First-principles data

[r²SCAN] CaSr4Zn (P4/mmm): bulk modulus B = 16 GPa
[HSE] BiInS3Se2Sn2 (Cm): calculated minimum direct energy gap = 0.646 eV, median optical transition energy = 2.249 eV
[LDA (VWN)] PtReSe2Te2 (P-3m1): near-Fermi-level density of states (DOS, window half-width ≈ 0.2 eV) = 0.570 states/eV per atom, spin polarization around the Fermi energy = 44.12 %, largest on-site spin moment = 0.800 Bohr magnetons
[PET-OMat-S (machine-learned potential)] Co3Fe8Ni3Pt2 (Amm2) (remark: without LO-TO splitting): top zone-centre optical mode = 287 cm^-1
[r²SCAN] CuY (Cmcm): formation energy = -0.25 eV/atom; vs lab value: CuY (Pm-3m): formation enthalpy = -39 kJ/mol
[PET-MAD-S 1.6 (machine-learned potential)] Ag4Pd2Ti (C2/m): formation energy = -0.18 eV/atom
[PET-OMAD-S+D3(BJ) (machine-learned potential)] C8H20Cu2I2N4S4 (P-1): atomic volume = 11.2 A^3/atom; vs lab value: volume = 12.75 Å³/atom (296 K, diffraction)
[GGA-PBEsol] LiSe2V (R3m), +0.75% biaxial strain parallel to (0001): orientationally averaged effective hole mass (harmonic average) = 1.228 m₀, E_strain = 1.005 meV atom⁻¹, average in-plane normal stress (+ tensile, − compressive) = 1.300 GPa
[MS-PBEl] Hg2MgSSe2 (P3m1): near-Fermi-level density of states (DOS, window half-width ≈ 0.2 eV) = 0.384 states/eV per atom
[LDA+U] AsCuOPd (P4/nmm): calculated VBM–CBM gap = 0.00 eV
[r²SCAN] CdCs2Sb2Sr (P-4m2): formation energy = -0.78 eV/atom
[GGA-PBEsol] Ag2Cu7 (Immm) (remark: without LO-TO splitting): top zone-centre optical mode = 252 cm^-1
[OFR2] tungsten diselenide (Pmn21), P = 8 GPa (remark: doubtful: it includes the strain energy of another functional's geometry): enthalpy with the P-6m2 phase taken as zero = 18.15 meV atom⁻¹
[MACE-MPA-0 (machine-learned potential)] Ge4Ni6Pd (P3m1): GH = 25.81 GPa, modulus of elasticity (Hill average) = 72.93 GPa, second-order elastic constant C11 = 210.4 GPa, second-order elastic constant C12 = 159.4 GPa, second-order elastic constant C13 = 112.1 GPa, second-order elastic constant C33 = 138.5 GPa
[GGA-PBEsol] stannite copper zinc germanium selenide, -1% biaxial strain parallel to (100): E_strain = 1.065 meV atom⁻¹, average in-plane normal stress (+ tensile, − compressive) = -0.812 GPa
[DFT-LDA] AlHf4InPt4Sb2 (I-4) (remark: doubtful: it includes the strain energy of another functional's geometry): formation energy = -0.97 eV/atom